Simulation summary

Compound & Space group & Functional & Remark & Average volume per atom [A^3/atom] & expt. \\
\hline
CuCdGaS3 & Cm & GGA-PBEsol & - & 20.2 & - \\
AgB2CuF10 & P4 & r²SCAN & - & 11.7 & - \\
Co4Ni2Pt & Cm & GGA-PBEsol & - & 11.3 & - \\
NiV2O6 (nickel metavanadate) & C2/c & PET-OMat-S (machine-learned potential) & - & 13.8 & NiV2O6 (P-1): volume 10.88 Å³/atom (diffraction) \\
Cu7Ni2 & P-31m & r²SCAN & - & 11.2 & - \\
Al2O9SnSr3 & P-3m1 & MACE-MPA-0 (machine-learned potential) & - & 12.2 & - \\
ZnPbSe2 & P4/mmm & MACE-MPA-0 (machine-learned potential) & - & 25.0 & - \\
C4Cs3O4Rb & Amm2 & r²SCAN & - & 20.9 & - \\
Ac2BrILa4O8 & I4/mmm & HSE & - & 21.4 & - \\
Al5Co6Ti & Cmmm & EAM (force field) & - & 13.3 & - \\
IrNb3Pt2 & P4/mmm & GGA-PBEsol & - & 15.7 & - \\
GaMg5Pt4 & C2/m & HSE & - & 18.1 & - \\
Ge4HfTi6Zr & Amm2 & BLYP & - & 18.0 & - \\
K2PdTe2 & Immm & PET-OMat-S (machine-learned potential) & - & 33.5 & - \\
Ca3MnNiO6 & R-3c & r²SCAN & not the ground state & 11.5 & - \\
Mo2Pt2TaTi3 & I4mm & r²SCAN & - & 15.9 & - \\